How well do first-principles methods describe C10H24CdCl2N4S2 (P-1)?

Volume. Measurements give 10.81 Å³/atom (293 K, diffraction). Calculations give 10.25 Å³/atom with r2SCAN+rVV10.